Calculated properties

- tetragonal strontium magnesium tungstate, at 10 GPa: HSE06@PBE calculated minimum direct band gap 4.884 eV; vs experiment: Sr2MgWO6 (I4/m) at ambient pressure: band gap 3.6 eV (powder, diffuse reflectance)
- TaSbO5 in No. 107, at 2 GPa: HSE06@PBE calculated minimum direct band gap 3.954 eV